At the DFT-HSE06 level, VCrPt4 in Pmmm (+3% uniaxial strain along [010]) shows a density of electronic states g(E) within roughly 0.2 eV on either side of the Fermi level of 0.500 states/eV per atom and a spin polarisation near the Fermi level of 20.24 %.
According to DFT-PBEsol, tetragonal Cu2MgSiS4 in I-42m (+0.75% biaxial strain in the (001) plane) has a volume of 18 Å³ per atom. When unstrained Cu2MgSiS4 (Pmn21) is measured, the volume is 18.83 Å³/atom (293 K, diffraction).
At the PBEsol+SOC level, tetragonal zirconium vanadium silicide (ZrVSi) in P4/nmm shows a density of electronic states g(E) within roughly 0.2 eV on either side of the Fermi level of 0.494 states/eV per atom.
At the DFT-r2SCAN level, rhombohedral Sn2GeSi in R3m (+3% biaxial strain in the (0001) plane) shows a lattice constant a of 4.420 angstrom, a lattice constant c of 20.77 angstrom, a ρ of 4.794 g/cm3, a mean nearest-neighbour distance of 2.636 angstrom, a smallest first-neighbour distance of silicon of 2.612 angstrom and a longest Si bond length in the first coordination shell of 2.675 angstrom.
According to rVV10, tetragonal Cd-Cr-Sn compound CdCrSn in P4/nmm has a volume of 21 Å³ per atom.
At the DFT-r2SCAN level, tetragonal Cd-Pd-Au compound CdPdAu6 in I4/mmm (at 4 GPa) shows a ΔV/V0 of -2.493 %.
At the DFT-PBEsol level, rhombohedral ZnSrC2O6 in R-3 (remark: without LO-TO splitting) shows a highest-frequency Γ mode without LO–TO splitting of 1406 1/cm.
At the DFT-r2SCAN level, tetragonal Pd-Pt-Ag-Ga compound PdPtAgGa in I4/mmm (+2% biaxial strain in the (001) plane) shows a lowest ω_opt(Γ) (< 0 if imaginary) of 76.74 1/cm.
According to DFT-HSE06, trigonal BiSrAsO6 in P312 (-2.4% biaxial strain in the (0001) plane) has a calculated bandgap of 3.9 eV.
At the PBEsol+DMFT level, tetragonal zirconium tungsten cobalt silicide (ZrWCoSi2) in I-4m2 (-3% biaxial strain in the (110) plane) shows a maximum long-time d-shell magnetic moment in the paramagnetic phase of 0.494 μ_B, a maximum instantaneous local moment of a d shell of 1.480 μ_B and an effective mass enhancement of 1.412.
At the DFT-r2SCAN level, rhombohedral V-W compound VW4 in R-3m shows a density of electronic states g(E) within roughly 0.2 eV on either side of the Fermi level of 0.390 states/eV per atom, an isotropically averaged Drude plasma energy of 6.731 eV, an intraband plasma energy for polarisation parallel to the basal plane of 6.855 eV, a c-axis unscreened plasma energy of 6.477 eV, a direction-averaged ρλ of 9.541 10⁻¹⁶ Ω m² and an ab-plane ρ × λ of 9.344 10⁻¹⁶ Ω m².
At the DFT-r2SCAN level, orthorhombic TiCdCu2S2Se2 in Fmm2 (on the lattice of Cu2ZnTiS2Se2) shows a lowest ω_opt(Γ) (< 0 if imaginary) of 41.70 1/cm.
At the vdW-DF-C09 level, cubic Ti-Ir-Bi compound TiIrBi in F-43m (at 2 GPa) (remark: without LO-TO splitting) shows a highest-frequency Γ mode without LO–TO splitting of 200 1/cm.
At the DFT-PBEsol level, tetragonal strontium actinium gallium oxide (SrAcGaO4) in I4mm (on the lattice of SrAcAlO4) shows a calculated bandgap of 3.2 eV.
At the GW (G0W0@r2SCAN) level, rhombohedral CdSiS3 in R-3 shows a calculated minimum vertical band gap of 2.768 eV.
At the SevenNet-0 (machine-learned potential) level, AlNiP in P-6m2 (on the lattice of MgNiP) shows a lowest ω_opt(Γ) (< 0 if imaginary) of -120.4 1/cm.
At the DFT-r2SCAN level, triclinic CdZn3Mg2Se4Te2 in P1 shows a low-frequency dielectric constant of 9.
According to HSEsol, Ti3NiPd2Ge3 in Amm2 has a density of electronic states g(E) within roughly 0.4 eV on either side of the Fermi level of 0.358 states/eV per atom and an energy of mixing ΔE_mix (reference states: TiPdGe and TiNiGe, both in space group P-62m) of 1.415 meV/atom.
According to DFT (LDA), Nb3In in Pm-3n (+1% biaxial strain in the (110) plane) has a volume of 18 Å³ per atom. Experimentally, unstrained Nb3In (Pm-3n) has a volume of 18.64 Å³/atom (diffraction).
At the DFT-r2SCAN level, wurtzite gallium phosphide (+1.5% biaxial strain in the (11-20) plane) shows a strain perpendicular to the (11-20) plane of -0.696 %.
According to DFT-HSE06, La2AlSi2 in Immm has a ΔHf of -0.7 eV atom⁻¹.
According to BEEF-vdW, triclinic Ta-W-Mo compound TaW4Mo in P-1 has a calculated bandgap of 0.0 eV.
According to DFT-PBEsol, ScNiSn in F-43m has a density of electronic states g(E) within roughly 0.2 eV on either side of the Fermi level of 1.059 states/eV per atom, an average Fermi velocity of 2.853 10⁵ m/s, a VRH shear modulus G of 45.36 GPa, a Hill Young's modulus EH of 119.1 GPa, an elastic constant C11 of 189.0 GPa and an elastic constant C12 of 64.17 GPa.
At the PET-OMat-S (machine-learned potential) level, orthorhombic Al3AsSb2 in Imm2 (at 4.5 GPa) shows a volume of 26 Å³ per atom.